[Boltzmann equation in r²SCAN] CuHg2GaS4 (I-42m, tetragonal), temperature: 300: mean lattice thermal conductivity in r2SCAN at 300 K = 1.1 W/(m K), lattice thermal conductivity in its worst direction at 300 K by the Boltzmann equation in r2SCAN = 0.73 W/(m K), ratio of the best direction's lattice thermal conductivity to the worst's at 300 K by the Boltzmann equation in r2SCAN = 1.87, mean width of the phonons, as a share of their frequency, at 300 K by the Boltzmann equation in r2SCAN = 5.07 %, share of the lattice thermal conductivity that is tunnelling between modes at 300 K by the Boltzmann equation in r2SCAN = 12.34 %
[r²SCAN] Tb2RhAl3 (P63/mmc, hexagonal) (remark: 4f moments left out): net moment = 0.0 μB/atom
[r²SCAN] CoSb2O4 (P42/mbc) (remark: the magnetic order is undecided): net moment = 0.4 μB/atom
[r²SCAN+rVV10] Mg4TeSe3 (R3m): lattice thermal conductivity in its best direction at 300 K by the Boltzmann equation in r2SCAN = 13.09 W/(m K)
[r²SCAN+rVV10] HoAlO3 (Pnma), (121) surface (remark: 4f levels left out): ionization energy = 6.7 eV
[isotropic Eliashberg theory in r²SCAN] FeB-type hafnium monosilicide: superconducting temperature by isotropic Eliashberg theory in r2SCAN = 0.0 K
[HSE06] HfF4 (P42/m): calculated band gap = 8.3 eV
[r²SCAN] LiBiSiO4 (Pnma, orthorhombic), (0 1 0)-oriented surface: surface energy = 0.5 J/m2
[Boltzmann equation in the hybrid HSE06] β-NaFeO2-type zinc germanium dinitride: share of the lattice thermal conductivity that is tunnelling between modes at 300 K by the Boltzmann equation in HSE06 = 0.34 %, ratio of the best direction's lattice thermal conductivity to the worst's at 300 K by the Boltzmann equation in HSE06 = 1.08, lattice thermal conductivity in its worst direction at 300 K by the Boltzmann equation in HSE06 = 61.46 W/(m K), mean width of the phonons, as a share of their frequency, in HSE06 at 300 K = 0.7 %, mean lattice thermal conductivity at 300 K by the Boltzmann equation in HSE06 = 63.77 W/(m K)
[r²SCAN] In3GaN4 (Cm, monoclinic): density = 6.74 g/cm³, energy above competing phases = 47 meV/atom, cohesive energy = 3.84 eV/atom
[r²SCAN] Hf2NbTc3 (P4/mmm): width of the hyperbolic range of photon energy = 0.00 eV, chroma C* = 6, lightness L* = 75, redness a* = 0.00, yellowness b* = -6, least plasma energy over polarisations = 5.92 eV
[r²SCAN+rVV10] 2H-cadmium diiodide (P-3m1, trigonal): density-of-states mass of the electrons = 1.90 mₑ, density-of-states mass of the holes = 5.06 mₑ, electrons' least distance to the next band, among the states near their edge = 2.52 eV, electron mass in the lightest direction = 0.43 mₑ, electron mass in the heaviest direction = 1.03 mₑ, distance from the electrons' edge to the other spin's = 0.00 eV
[r²SCAN] TmMn6Si6 (P6/mmm, hexagonal), (10-11)-oriented surface: surface energy = 1.9 J/m2
[r²SCAN] Nb2MoRu (Fm-3m, cubic): energy of formation = -0.3 eV/atom
[r²SCAN with the coupling to phonons] NiAs-type CuSn (P63/mmc, hexagonal): Sommerfeld coefficient γ in r2SCAN = 1.97 mJ/(mol K²)
[r²SCAN] ScMoB4 (Immm, orthorhombic): net moment = 0.0 μB/atom
[r²SCAN] NaNdFeWO6 (P21, monoclinic) (remark: 4f moments left out; the magnetic order is undecided): net moment = 0.4 μB/atom
[HSE06] BaGaAlO4 (C2, monoclinic): calculated least direct gap = 5.36 eV, density = 4.59 g/cm³, energy above competing phases = 10 meV/atom
[r²SCAN+rVV10] HfSiO4 (hafnium(IV) silicate) (I41/amd, tetragonal): energy of formation = -3.5 eV/atom; vs observed: formation enthalpy -2050 kJ/mol (powder, 298 K, drop solution calorimetry)
[r²SCAN+U] Cr2Ta2O11 (P21/m, monoclinic): volume = 15 Å³/atom
[r²SCAN] HoNiCu4 (Cmmm), (041) surface, no spin: work function = 3.9 eV
[anisotropic Eliashberg theory in r²SCAN] Ti5TaN6 (C2/m): superconducting temperature by anisotropic Eliashberg theory in r2SCAN = 18.2 K
[r²SCAN+U] Fe8O9 (P-1, triclinic): bulk modulus = 157 GPa
[HSE06] InGaTe (P3m1, trigonal): density = 6.16 g/cm³, energy above competing phases = 131 meV/atom